bixbyite In2O3 (Ia-3), Mg on In's site
functional: the study of a defect in DD-RSH-CAM (with r2SCAN's lattice and size correction)
DD-RSH-CAM donor transition level below the conduction band minimum: 1.61 eV
DD-RSH-CAM acceptor ionisation energy of the defect, measured from the valence band edge: 2.08 eV
DD-RSH-CAM depth of the defect's deepest level from the nearer band edge: 1.61 eV

Ca₇MgSi₈Te₈O₄₈ (P312)
functional: r2SCANh
volume per atom: 12 Å3/atom

Mn5Co6Si (Immm), (100) surface
functional: DFT-r2SCAN
specific surface energy: 2.4 J/m^2

SrAlTaO₅ (C2/c)
functional: DFT-HSE06
computed band gap: 5.5 eV

Ni₁₂Pt₃Al (P4/mmm)
functional: DFT-r2SCAN
max. atomic moment: 0.92 μB
μ_0M_s: 0.57 T
magnitude of the spin polarization at the Fermi level: 68 %
E(lowest non-FM order) − E(FM): 7 meV per magnetic atom

K₂GeTe₄ (P2₁/c), (1 0 0) slab
functional: r2SCAN+rVV10
specific surface energy: 0.1 J/m^2

LuPtP (P-6m2)
functional: DFT-r2SCAN
volume per atom: 18 Å3/atom

chalcopyrite silver aluminum telluride
functional: G0W0 from r2SCAN
computed electronic energy gap Eg in the G0W0 approximation: 2.31 eV
experimental value: band gap = 2.3 eV

BaMg₅Ag₂ (Immm)
functional: DFT-r2SCAN
formation energy: -0.1 eV/atom

GePN₃ (P2₁)
functional: DFT-HSE06
computed band gap: 5.5 eV

YAgSn (P-62m)
functional: DFT-r2SCAN
formation energy: -0.6 eV/atom

Pt₂As₂O (Cm)
functional: DFT-r2SCAN
volume per atom: 18 Å3/atom

phenacite-type germanium nitride
functional: r2SCANh
volume per atom: 12 Å3/atom

tetragonal Nb₅Ge₃
functional: DFT-r2SCAN
formation energy: -0.5 eV/atom

PbSe₂ (lead diselenide) (I4/mcm)
functional: DFT-r2SCAN
calculated density: 7.41 g/cm3
decomposition energy (negative if stable): 43 meV atom⁻¹
atomization energy per atom: 3.03 eV/atom

AgScP₂Se₆ (P-31c)
functional: the RPA on parting layers (on PBEsol's orbitals, with r2SCAN+D4's spacing and relaxation)
ACFDT-RPA exfoliation energy E_exf: 15.0 meV/Å²

InP₃O₉ (indium metaphosphate) (Cc)
functional: r2SCAN+rVV10
volume per atom: 13 Å3/atom
experimental value: volume = 13.12 Å³/atom (diffraction)

BaNdCuTe3 (Cmcm)
functional: DFT-r2SCAN
formation energy: -1.5 eV/atom

ScTa₄C₄ (I4/m)
functional: DFT-r2SCAN
net spin moment: 0.0 Bohr magnetons per atom

LiScSiO4 (Pnma)
functional: DFT-HSE06
formation energy: -3.1 eV/atom

LiSmO₂ (P2₁/c)
functional: DFT-r2SCAN
compression modulus: 121 GPa

TaMn (Pm-3m), (1 1 0) slab, nonmagnetic calculation
functional: DFT-r2SCAN
workfunction: 4.7 eV

AuSc₇B₂₄O₄₈ (C2)
functional: DFT-r2SCAN
formation energy: -2.7 eV/atom

Cd₃TeSe₂ (Cmc2₁)
functional: DFT-r2SCAN
optical dielectric constant calculated with r2SCAN: 6.72